Within r2SCAN, orthorhombic Ba1 H1 I1 O1 (Pnma, #62) is found to have a lattice constant a of 8.048 angstrom, a length of lattice vector b of 4.510 angstrom and a length of lattice vector c of 11.22 angstrom.
Within PBEsol, a ruthenium atom occupying an aluminum lattice site in CsCl-type rhodium aluminide (12.5% Ru) is found to have a lattice constant a of 2.986 angstrom, an average nearest-neighbor distance at the 8-coordinate dopant site of 2.619 angstrom and a ΔV/V (per-atom volumes) of 1.452 %.
Within r2SCAN, monoclinic Fe3 Ni1 Pd4 (C2/m, #12) is found to have a lattice constant a of 5.410 angstrom, a length of lattice vector b of 5.411 angstrom and a length of lattice vector c of 7.857 angstrom.
monoclinic Pb6 S5 Te1 (C2/m, #12) was studied in HSE06, where its lattice constant a equals 7.415 angstrom, its length of lattice vector b equals 12.92 angstrom, its length of lattice vector c equals 7.431 angstrom, its crystallographic density D_x equals 7.590 g/cm³, its ⟨d_NN⟩ equals 2.954 angstrom and its β angle of the conventional unit cell equals 109.7 degrees.
Within r²SCAN+D3(BJ), a hafnium atom occupying a bismuth lattice site (site 2 of 2) in tetragonal ordered BiOCl0.5Br0.5 (P4mm, #99) (1 in 8) is found to have a lattice constant a of 3.905 angstrom, a length of lattice vector c of 7.721 angstrom, an average nearest-neighbor distance at the 4-coordinate dopant site of 2.077 angstrom and a ΔV/V (per-atom volumes) of -0.605 %.
Within r2SCAN, a cobalt atom occupying a palladium lattice site in tetragonal Ag1 Pd1 Sc1 (I4mm, #107) (1 in 9) is found to have a lattice constant a of 3.436 angstrom, a length of lattice vector c of 8.927 angstrom, an average nearest-neighbor distance at the 14-coordinate dopant site of 3.006 angstrom and a ΔV/V (per-atom volumes) of -0.529 %.
Within r2SCAN, trigonal Ca1 F6 La1 Na1 (P3, #143) is found to have a lattice constant a of 6.056 angstrom and a length of lattice vector c of 3.758 angstrom.
Within r2SCAN, trigonal indium(III) antimonide (InSb) (P3m1, #156) is found to have a lattice constant a of 4.623 angstrom and a length of lattice vector c of 7.611 angstrom.
RuGa (P4/mmm) (under -1.5% of biaxial strain in the (001) plane) was studied in PBEsol, where its lattice constant a equals 2.946 angstrom and its length of lattice vector c equals 3.037 angstrom.
Within r2SCAN, tetragonal Ag2 Al1 Ca1 S4 (I-42m, #121) is found to have a lattice constant a of 6.833 angstrom and a length of lattice vector c of 7.135 angstrom.
Within r2SCAN, a cadmium atom occupying an aluminum lattice site in γ-titanium aluminide (P4/mmm, #123) (1 in 16) is found to have a lattice constant a of 2.818 angstrom, a length of lattice vector c of 4.078 angstrom, an average nearest-neighbor distance at the 12-coordinate dopant site of 2.889 angstrom and a ΔV/V (per-atom volumes) of 0.865 %.
tetragonal indium(III) phosphate (InPO4) (I41/amd, #141) was studied in r2SCAN, where its lattice constant a equals 6.689 angstrom and its length of lattice vector c equals 5.903 angstrom.
Within PBEsol, orthorhombic Ge4 Ir1 Rh1 (Fddd, #70) is found to have a lattice constant a of 8.272 angstrom, a length of lattice vector b of 8.344 angstrom and a length of lattice vector c of 11.82 angstrom.
BaNiSe2O8 (R-3) was studied in HSE06, where its lattice constant a equals 5.011 angstrom and its length of lattice vector c equals 23.00 angstrom.
A potassium atom occupying a calcium lattice site in monoclinic Bi6 Ca4 O13 (Pm, #6) (1 in 8) was studied in HSE06, where its lattice constant a equals 7.227 angstrom, its length of lattice vector b equals 17.76 angstrom, its length of lattice vector c equals 5.980 angstrom, its average nearest-neighbor distance at the 7-coordinate dopant site equals 2.710 angstrom and its ΔV/V (per-atom volumes) equals 1.884 %.
Within r2SCAN, Th3Sb4 (I-43d) is found to have a lattice constant a of 9.465 angstrom. Measurements on it find a = 9.384 Å (diffraction).
Within r2SCAN, Sr2TaRuO6 (Fm-3m) is found to have a lattice constant a of 7.978 angstrom.
Within PBEsol, a (001)-oriented film of calcium iridate (CaIrO3) (about 10 Å thick) is found to have a lattice constant a of 5.620 angstrom, a length of lattice vector b of 7.610 angstrom, a ⟨d_NN⟩ of 2.025 angstrom and a height difference Δz between the highest and lowest atoms of 9.690 angstrom.
Within r2SCAN, Al substituting for Si in ZnIn6SiN8 (P-42m) (1 in 4) is found to have a lattice constant a of 4.833 angstrom, a length of lattice vector c of 9.732 angstrom, an average nearest-neighbor distance at the 4-coordinate dopant site of 1.908 angstrom and a ΔV/V (per-atom volumes) of 0.417 %.
A lead atom occupying a silver lattice site (4-fold site) in hexagonal Ag6 Al4 Y1 (P-6m2, #187) (1 in 18) was studied in r2SCAN, where its lattice constant a equals 7.390 angstrom, its length of lattice vector c equals 4.263 angstrom, its average nearest-neighbor distance at the 4-coordinate dopant site equals 2.839 angstrom and its ΔV/V (per-atom volumes) equals 2.034 %.
A cobalt atom occupying a nickel lattice site in orthorhombic Ni1 Ru2 (Cmcm, #63) (1 in 12) was studied in r2SCAN, where its lattice constant a equals 7.910 angstrom, its length of lattice vector b equals 4.507 angstrom, its length of lattice vector c equals 4.207 angstrom, its average nearest-neighbor distance at the 12-coordinate dopant site equals 2.586 angstrom and its ΔV/V (per-atom volumes) equals -0.094 %.
C54 titanium disilicide (Fddd, #70) was studied in PBEsol, where its lattice constant a equals 4.758 angstrom, its length of lattice vector b equals 8.173 angstrom and its length of lattice vector c equals 8.507 angstrom. Measurements on TiSi2 (Fddd) find a = 4.8, b = 8.268, c = 8.552 Å (diffraction, on the paper's own axes).
Within r2SCAN, tetragonal Mo1 O6 Ti1 V1 (P42nm, #102) is found to have a lattice constant a of 4.684 angstrom, a length of lattice vector c of 8.483 angstrom, a crystallographic density D_x of 5.188 g/cm³, a ⟨d_NN⟩ of 1.917 angstrom and a shortest nearest-neighbor distance of 1.860 angstrom.
tetragonal B2 Rh5 Sc2 Zn1 (P4/mbm, #127) was studied in r2SCAN, where its lattice constant a equals 9.270 angstrom and its length of lattice vector c equals 3.044 angstrom.
An iodine atom occupying a selenium lattice site (site 1 of 2) in hexagonal scandium monoselenide (ScSe) (P63/mmc, #194) (1 in 16) was studied in r2SCAN, where its lattice constant a equals 3.844 angstrom, its length of lattice vector c equals 13.00 angstrom, its average nearest-neighbor distance at the 6-coordinate dopant site equals 2.964 angstrom and its ΔV/V (per-atom volumes) equals 2.063 %.
Within r2SCAN, trigonal Al1 O9 Sr3 Ti2 (P-3m1, #164) is found to have a lattice constant a of 5.473 angstrom and a length of lattice vector c of 6.707 angstrom.
SrNiCu2 (R-3m) was studied in r2SCAN, where its lattice constant a equals 4.121 angstrom, its length of lattice vector c equals 15.53 angstrom, its crystallographic density D_x equals 5.964 g/cm³, its ⟨d_NN⟩ equals 2.534 angstrom and its shortest nearest-neighbor distance equals 2.403 angstrom.
Within r2SCAN, a scandium atom occupying an yttrium lattice site (6-fold site) in hexagonal Ga2 Ni3 Y1 (P6/mmm, #191) (1 in 6) is found to have a lattice constant a of 8.818 angstrom, a length of lattice vector c of 3.887 angstrom, an average nearest-neighbor distance at the 6-coordinate dopant site of 2.664 angstrom and a ΔV/V (per-atom volumes) of -0.849 %.
monoclinic Al1 H6 I1 O4 (C2/c, #15) was studied in HSE06, where its lattice constant a equals 9.568 angstrom, its length of lattice vector b equals 14.07 angstrom and its length of lattice vector c equals 5.207 angstrom.
A nitrogen atom occupying an oxygen lattice site in cubic O6 Os1 Ra2 Y1 (Fm-3m, #225) (1 in 18) was studied in r2SCAN (remark: not the ground state), where its lattice constant a equals 8.467 angstrom, its mean dopant–nearest-neighbour distance equals 1.735 angstrom and its ΔV/V (per-atom volumes) equals 0.206 %.
Within r2SCAN, In substituting for Al in Al2Se3 (I41md) (1 in 16) is found to have a lattice constant a of 7.124 angstrom, a length of lattice vector c of 11.12 angstrom, an average nearest-neighbor distance at the 4-coordinate dopant site of 2.609 angstrom and a ΔV/V (per-atom volumes) of 1.305 %.
Within PBEsol, Cl substituting for Se in UOSe (P4/nmm) (25% Cl) is found to have a lattice constant a of 3.829 angstrom, a length of lattice vector c of 6.931 angstrom, an average nearest-neighbor distance at the 13-coordinate dopant site of 3.128 angstrom and a ΔV/V (per-atom volumes) of 0.583 %.